At the MACE-MPA-0+D3(BJ) (machine-learned potential) level, rhombohedral PbAlBHfSe<sub>6</sub> (space group R3) shows a G<sub>Hill</sub> of 12.63 GPa, a VRH-averaged elastic modulus E of 33.92 GPa, a frequency of the highest optical mode at Γ in the computed cell of 579.9 cm⁻¹, an isotropic Poisson ratio (VRH) of 0.343, a polycrystalline longitudinal sound velocity of 2.943 km s⁻¹ and a transverse elastic wave velocity in the polycrystal of 1.438 km s⁻¹.
According to HSE, HfCuSn (space group P-6m2) has a compression modulus of 119 GPa.
At the MN15-L level, tetragonal Li<sub>2</sub>HgSiTe<sub>4</sub> (space group I-42m) (remark: doubtful) shows a harmonic mean of the directional hole effective masses of 1.092 m0.
According to HSE12s, CrSi (space group P213) has an average volume per atom of 11.6 Å3/atom. As measured, CrSi (P213) has a volume of 12.33 Å³/atom (diffraction).
According to r²SCAN, Ta3Ru (space group Pm-3n) (on the lattice of Mo3Ru) has a computed E<sub>gap</sub> of 0.00 eV.
According to HISS, monoclinic In<sub>2</sub>TiCl<sub>6</sub> (space group C2/m) has a computed E<sub>gap</sub> of 2.22 eV.
According to GGA-PBEsol, trigonal YAgSe<sub>2</sub> (space group P-3m1) (remark: doubtful) has a mean electronic dielectric constant ε<sub>∞</sub> of 11.43 and a directionally averaged long-wavelength refractive index of 3.380.
At the GGA-PBEsol level, hcp titanium shows an in-plane ρλ product of 12.53 10⁻¹⁶ Ω m² and a ρλ figure of merit for c-axis transport of 9.781 10⁻¹⁶ Ω m².
At the r²SCAN level, VInF3 (space group Pm-3m) (-1% biaxial strain in the (111) plane) shows a frequency of the highest optical mode at Γ in the computed cell of 503.8 cm⁻¹, a largest on-site spin moment of 2.409 μ_B, a strain energy of 0.689 meV atom⁻¹ and an average in-plane stress (tensile positive) of -0.757 GPa.
At the r²SCAN level, tetragonal Ca<sub>3</sub>SbBr<sub>2</sub>Cl (space group P4/mmm) shows an ε(0) of 18.6.
According to SevenNet-l3i5+D3(BJ) (machine-learned potential), BiOF (space group P3m1) has an average volume per atom of 17.4 Å3/atom. Experimentally, BiOF (P4/nmm) has a volume of 14.57 Å³/atom (diffraction).
According to BLYP, orthorhombic MgCd<sub>2</sub>Zn<sub>2</sub>S<sub>5</sub> (space group Imm2) has a computed direct gap E<sub>g</sub>,dir of 1.541 eV.